{"compound": "TiIrGe", "space_group": "P-6m2", "system": "(11-20) surface, 8.5 Å film", "method": "v2-sregTM", "electronic DOS in a window of about ±0.2 eV centered on the Fermi energy [states/eV per atom]": 0.999}
{"compound": "P3W2(001)", "space_group": "C2/m, no. 12", "system": "7.6-Å-thick slab", "method": "r2SCAN+D3(BJ)-ATM+SOC", "electronic DOS in a window of about ±0.2 eV centered on the Fermi energy [states/eV per atom]": 0.526}
{"compound": "Pd2Si2Y", "system": "film, in (100) orientation,, thickness ≈ 8 Å", "method": "GGA-PBEsol", "remark": "doubtful", "electronic DOS in a window of about ±0.2 eV centered on the Fermi energy [states/eV per atom]": 0.583}
{"compound": "Sr2LaF8", "space_group": "Immm", "system": "(001) surface, 6.1 Å film", "method": "r²SCAN", "electronic DOS in a window of about ±0.2 eV centered on the Fermi energy [states/eV per atom]": 1.034}
{"compound": "beta-Co", "lab value": "magnetic anisotropy constant = -0.07 MJ/m³ (fcc, 298 K); Co (cubic close-packed (fcc), nanocrystalline, Fm-3m): ordered moment = 1.8 μB (film, 21.6 nm, for Co, 300 K, SQUID magnetometry)", "method": "GGA-PBEsol", "electronic DOS in a window of about ±0.2 eV centered on the Fermi energy [states/eV per atom]": 1.148, "avg. Fermi velocity v_F [10⁵ m/s]": 3.727, "electron spin polarization in an energy window around E_F [%]": -73.56, "largest local magnetic moment (spin contribution) [Bohr magnetons]": 1.586, "MAE per atom (> 0 for easy axis) [meV/atom]": 0.000, "uniaxial magnetocrystalline anisotropy constant K_u (positive for easy axis) [MJ/m³]": 0.000}
{"compound": "CaLa4N4", "space_group": "I4/m", "method": "LDA", "electronic DOS in a window of about ±0.2 eV centered on the Fermi energy [states/eV per atom]": 0.575}
{"compound": "V4Cr2Mn3", "space_group": "P-3m1", "system": "(11-20) surface, 8.0 Å film", "method": "WC", "electronic DOS in a window of about ±0.2 eV centered on the Fermi energy [states/eV per atom]": 1.015}
{"compound": "AsFr3(0001)", "space_group": "P63/mmc, no. 194", "system": "22.7-Å-thick slab", "method": "GGA-PBEsol", "electronic DOS in a window of about ±0.2 eV centered on the Fermi energy [states/eV per atom]": 0.637}